C₁₀H₁₂Br₂CuN₄O₂ in P1̄ by r2SCAN+D3(BJ) => largest atomic spin magnetic moment 0.556 Bohr magnetons
L12 TiPt₃, -3% [110] uniaxial strain by PBEsol+DMFT => largest persistent d-electron local moment in the paramagnet 0.108 Bohr magnetons, instantaneous d-shell moment (maximum over sites) 1.555 Bohr magnetons, effective mass enhancement 1.081
Pu₂Pt₂Pb in P4/mbm by PET-OMat-S (machine-learned potential) => average volume per atom 23.2 Å³ per atom
cubic pyrochlore calcium pyrotantalate by LAK => average volume per atom 13.1 Å³ per atom; vs observed: volume = 12.67 Å³/atom (diffraction)